Simulation summary

## Ge2SiC (#160)
LDA results
volume: 16 Å³ per atom

## ordered SnSe1.25S0.75 (#8), two-dimensional (2D) nanosheet, 1-layer
r²SCAN+D3(BJ) results
cleavage energy: 0.3 J/m²

## TiHfCN (#166)
MACE-MPA-0 (machine-learned potential) results
elastic constant C44: 182.2 GPa

## alpha-GeTe, antimony at the germanium position, substitution level 1/16
LDA results
remark: doubtful: it includes the strain energy of another functional's geometry
substitution energy: 0.4 eV

## Ti2Pt6Si7Ge (#1), far configuration
PET-OMat-S (machine-learned potential) results
interaction energy of the pair (negative for attraction): -0.034 eV

## InSb3SeS2Te3, two-dimensional (2D) nanosheet
HSE06@PBE results
calculated band gap: 1.0 eV

## BaTeS2 (#113), (100) slab, film 3.6 angstroms in thickness
GGA-PBEsol results
ionization potential: 4.4 eV

## FeTaS4 (#187), neutral vacancy on the iron sublattice, 24 atoms per supercell
PBE+D3(BJ) results
mean outward shift of the defect site's first shell of neighbours: -0.217 Å
largest shift of a host atom: 0.318 Å

## ordered PbS0.5Se0.5 (#99), (110) slab, film 12.3 angstroms in thickness
GGA-PBE results
ionization potential: 4.5 eV

## HfSi4C5 (#82), nitrogen at the carbon position (next to 4 Si), substitution level 1/20
r²SCAN results
lattice constant a: 7.060 Å
lattice constant c: 4.519 Å
mean distance from the doped site to its 4 nearest neighbours: 1.936 Å
change in volume per atom: -0.579 %

## Re3Co (#194), (10-10) slab, film 9.2 angstroms in thickness
GGA-PBE results
density of states within about 0.2 eV of the Fermi level: 0.882 states/eV per atom

## In2GaAlAs4 (#8)
GGA-PBE results
shortest distance between two atoms: 2.475 Å

## GaAl4Sb5 (Imm2), (100) surface, 8.7 Å film
GGA-PBEsol results
surface energy: 0.6 J/m²

## In5Sb4Bi (#44), (100) slab, film 9.3 angstroms in thickness
GGA-PBEsol results
surface energy: 0.4 J/m²

## WMoSi4 (Cmme), (110) surface, 5.9 Å film
GGA-PBEsol results
work function: 4.9 eV

## cubic CoZrF6, scandium at the zirconium position, substitution level 1/4
r²SCAN+rVV10 results
spin polarisation near the Fermi level: -100 %
net spin moment of the cell: 13 μB
largest spin moment on one atom: 2.813 μB

## InAgTe2 (#113), (100) slab, film 11.0 angstroms in thickness
GGA-PBE results
mean distance to the nearest neighbour: 2.749 Å
distance between the film's outermost nuclei: 10.55 Å
shortest distance between two atoms: 2.672 Å

## VNbS4 (Cmmm)
LDA results
remark: doubtful: it includes the strain energy of another functional's geometry
formation energy: -1.0 eV per atom

## SrCaBr3Cl (R3m)
SCAN results
calculated band gap: 4.9 eV

## Ba2InBi (#38)
PET-OMAD-S (machine-learned potential) results
shear modulus (Hill average): 12.44 GPa
Young's modulus (Hill average): 32.03 GPa
Poisson's ratio (Hill average): 0.288
longitudinal speed of sound in a polycrystal: 2.580 km/s
transverse speed of sound in a polycrystal: 1.409 km/s
elastic Debye temperature: 137.2 K

## Fe2O3 (#167), (0001) slab, film 8.9 angstroms in thickness
GGA-PBE results
remark: doubtful
shortest distance between two atoms: 1.829 Å

## TaMoCN (#156), (11-20) slab, film 8.8 angstroms in thickness
r²SCAN results
remark: doubtful
density of states within about 0.2 eV of the Fermi level: 0.336 states/eV per atom

## Co2PtAl (#47), (110) slab, film 8.5 angstroms in thickness
revPBE results
calculated band gap: 0.0 eV

## FeCoPd (#107), (100) slab, film 7.0 angstroms in thickness
AM05 results
net magnetic moment: 1.7 μB per atom

## La2O2Se (#164), hafnium at the lanthanum position, substitution level 1/12
r²SCAN results
remark: doubtful: it includes the strain energy of another functional's geometry
substitution energy: 2.4 eV

## Ti2WAl9 (#123), zirconium at the titanium position, substitution level 1/4
GGA-PBEsol results
density of states within about 0.4 eV of the Fermi level: 0.577 states/eV per atom

## MoTi (#221), (110) slab, film 8.8 angstroms in thickness
EAM (force field) results
surface energy: 1.7 J/m²

## α-Ga2O3 (#167), (0001) slab, film 6.8 angstroms in thickness
revPBE results
ionization potential: 6.9 eV

## α-GeS, two-dimensional (2D) nanosheet, 4-layer
HSE results
electron affinity: 3.3 eV
measured: GeS (Pnma): electron affinity = 4.11 eV (photoemission ionisation energy minus band gap)

## hexagonal Na3P (#194), (0001) slab, film 17.7 angstroms in thickness
PBE+D3(BJ) results
calculated smallest direct gap: 0.446 eV

## CdO, (10-10)-oriented film, ca. 12 Å thick
r²SCAN results
ionization potential: 5.7 eV

## NbMoS4 (#8), two-dimensional (2D) nanosheet, 1-layer
PBE+D3(BJ) results
work function: 6.0 eV